Crystal, Space group, System, Theory, Remark, E_f [eV atom⁻¹], expt.
Ga2PBr, "P4/mmm, No. 123", -, GGA-PBEsol, -, 0.06, -
Au2BC2, "I4/mmm, No. 139", -, SevenNet-l3i5 (machine-learned potential), -, 1.20, -
Ba2Zr2Ge3O12, R-3, -, vdW-DF-cx, doubtful: it includes the strain energy of another functional's geometry, -2.68, -
AlWN2, "P63/mmc, No. 194", -, WC, doubtful: it includes the strain energy of another functional's geometry, -0.89, -
SrSi2, "P6/mmm, No. 191", -, r²SCAN, -, -0.35, "SrSi2 (I41/amd): formation enthalpy = -120.9 kJ/mol, or -0.4177 eV/atom (298 K, Knudsen effusion mass spectrometry and weight loss)"
Ni5CuBi2, Amm2, -, MACE-MPA-0 (machine-learned potential), -, 0.12, -
SrScC4, "C2/m, No. 12", -, r²SCAN, doubtful: it includes the strain energy of another functional's geometry, -0.22, -
In3GaP3As, "Amm2, No. 38", -, GGA-PBE, -, -0.29, -
ZrTa2C3, "P-3m1, No. 164", -, LAK, doubtful: it includes the strain energy of another functional's geometry, -0.80, -
Cs4GaNbCl12, R-3m, -, SevenNet-0 (machine-learned potential), -, -1.68, -
Ru4PbSi3, "R3, No. 146", -, r²SCAN, -, -0.22, -
ordered Ga0.75In0.25Sb, "P-43m, No. 215", -, PET-OMAD-S (machine-learned potential), -, -0.10, -
Na3Ag2Cl5, C2/m, -, PET-OMat-S (machine-learned potential), -, -1.40, -
Cs3CoF6, "Fm-3m, No. 225", -, GGA-PBE, not the ground state, -2.40, -
ordered PtS0.5Se1.5, "Pm, No. 6", "ordering with Pm symmetry, 33% of pairs unlike", rev-vdW-DF2, -, -0.39, -
ordered Hf0.5Ti0.5Si, "P21/m, No. 11", -, PBEsol+D3(BJ), -, -0.95, -
TiSnS4, "Cmmm, No. 65", -, GGA-PBEsol, -, -0.75, -
C3Ge2Si, "P3m1, No. 156", -, MACE-MPA-0 (machine-learned potential), -, 0.18, -
NaLaHf2O6, Amm2, started as Amm2, GGA-PBE, -, -3.28, -
GaBi, R-3m, -, r²SCAN, doubtful: it includes the strain energy of another functional's geometry, 0.30, -
Ag4C2N3F3, P-62m, -, r2SCAN+D4, doubtful: it includes the strain energy of another functional's geometry, 0.36, -
LuS, "P63mc, No. 186", -, GGA-PBEsol, -, -1.42, "LuS (Fm-3m): formation enthalpy = -416.6 kJ/mol, or -2.159 eV/atom (powder, 298 K, Knudsen effusion mass spectrometry with Gibbs-Duhem integration)"
ordered Ge0.5Si0.5O2, "C2221, No. 20", -, SevenNet-l3i5 (machine-learned potential), -, -2.19, -
NaSr2O6I, "Fm-3m, No. 225", -, GGA-PBE, doubtful: it includes the strain energy of another functional's geometry, -1.47, -